At the DFT-r2SCAN level, ε-InSe shows an electronic permittivity by r2SCAN of 7.60. Experiment gives InSe (layered, R3m) an electronic permittivity of 7 (along c, reflectivity).

At the DFT-PBEsol level, WB6O12 (space group R-3) shows a calculated band gap of 3.46 eV.

According to DFT-HSE06, Bi2OS2 (space group Pnma) has a calculated band gap of 1.94 eV. Measurements on Bi2OS2 (P4/nmm) find an optical gap of 0.99 eV (from a Tauc plot that assumes a direct transition, at an unstated temperature, by diffuse reflectance, on a powder).

According to r²SCAN+U, Ni(NO3)2 (space group P21/c) has a shear modulus of 27 GPa and a Young's modulus of 66 GPa.

According to DFT-r2SCAN, Ti2MnCu2Zn2 (space group I4/mmm) has a bulk modulus of 141 GPa.

At the DFT-r2SCAN level, NaBa2BiSe (space group P6_3/mmc) shows a shear modulus of 19 GPa and a Young's modulus of 46 GPa.

At the evGW0 from r²SCAN level, SbAsSeS2 (space group P2_1/c) shows a least direct gap by evGW0 of 2.81 eV.

At the r²SCAN+U level, MnHfO3 (space group R-3) shows a volume of 12.2 Å³/atom.

According to r²SCAN+U, Ni2SiO4 (space group Fd-3m) has a net magnetic moment of 0.00 μB/atom.

At the DFT-r2SCAN level, AgIn5Hf2(BO3)8 (space group R-3) shows a formation energy of -2.47 eV/atom.

At the DFT-r2SCAN level, a V2Mn3As3(0001) slab (space group P6_3/mcm) (remark: on (0001), N next to V, H to Mn and V) shows an energy of NH3's fragments side by side in r2SCAN of -0.74 eV.

At the r²SCAN+rVV10 level, CsNi3Ge2Si2 (space group R-3m) shows a formation energy of -0.28 eV/atom.

According to DFT-HSE06, K6OS2 (space group P-62m) has a calculated band gap of 3.06 eV.

According to DFT-r2SCAN, Mg3Ga2Te4O18 (space group P321) has a formation energy of -1.71 eV/atom.

At the G0W0@r²SCAN level, Cs2MgBeAs2 (space group Ibam) shows a calculated band gap by G0W0 of 1.97 eV.

According to r²SCAN+rVV10, Ru4Zn2SnGe (space group P4/mmm) has a calculated band gap of 0.00 eV.

According to DFT (LDA), Ir3PtSn4 (space group Pmn2_1) has a shear modulus of 60 GPa and a Young's modulus of 163 GPa.

At the DFT-r2SCAN level, löllingite-type RuAs2 shows a volume of 16.9 Å³/atom. When it is measured, the volume is 16.61 Å³/atom (diffraction).

At the the study of a defect (r²SCAN, against HSE06's band edges, with one trapped carrier's self-interaction removed) level, the point defect Na_i in YBiAl2O6 (space group Pmn2_1) shows a defect's formation energy in mid-gap, under the growth that favours it of 5.30 eV and a mid-gap cost of interstitial Na from its element of 3.49 eV.

At the r²SCAN+rVV10 level, ordered Ge0.25Si0.75 (space group P-3m1) shows a shear modulus of 64 GPa and a Young's modulus of 157 GPa.

At the DFT-r2SCAN level, the (110) surface of LiPd2ScTe2 (space group P-4m2) (remark: on (110), next to Pd) shows a barrier to splitting adsorbed H2 in r2SCAN of 0.20 eV, an energy of H2's fragments side by side in r2SCAN of -0.11 eV and a transition-state energy for splitting H2 in r2SCAN of -0.05 eV.

At the rev-vdW-DF2 level, SnTe (space group Cmcm) shows a density of 6.31 g/cm³ and an energy above competing phases of 29 meV/atom. In experiments on SnTe (Fm-3m), the density is 6.445 g/cm³ (single crystal, 300 K).

According to HSE06, with the vacuum from r²SCAN+rVV10, the (10-12) surface of HgAs2O6 (space group P-31m) has an ionisation energy by HSE06 of 8.47 eV and an electron affinity by HSE06 at the most stable face of 5.83 eV.

At the r²SCAN+U level, Bi14Mg3Ni5As2O48 (space group Cmmm) shows a formation energy of -1.24 eV/atom.

At the r²SCAN+rVV10 level, InHf2GeTe2 (space group P6_3/mmc) (face: (0 0 1)) shows a share of the equilibrium shape on its main form of face of 50 %, a flatness of the equilibrium shape of 2.19, an elongation of the equilibrium shape of 1, a formation energy of a 5 nm particle of -0.557 eV per atom and a share of the equilibrium shape on {0001} of 50 %.

At the r²SCAN+rVV10 level, In2Se2S (space group I41md) shows a binding energy of a hydrogen-like donor of 59.8 meV, an orbital radius of a hydrogen-like donor of 15.5 Å and a static permittivity that screens a point charge of 7.9.

According to DFT-HSE06, MgHf2O5 (space group Cmcm) has a calculated band gap of 6.45 eV.

According to DFT-r2SCAN, TaAsO5 (space group Ama2) has a bulk modulus of 42 GPa.

According to rev-vdW-DF2, Ba2CaCu2Si2 (space group R-3m) has a volume of 28.1 Å³/atom.

According to DFT-r2SCAN, the point defect Vac_N^{0} in Ti20Mo4N23 (space group P4/mmm) (N-rich) has a formation energy of 1.23 eV.

According to DFT-HSE06, Zn9In(CN2)10 (space group P1) has a calculated band gap of 3.17 eV.

At the an optimally tuned hybrid (PBE-based) level, ilmenite CdSnO3 shows a tuned share of exact exchange at short range of 23.4 % and a spread of the Wannier function that it's tuned on of 0.99 Å².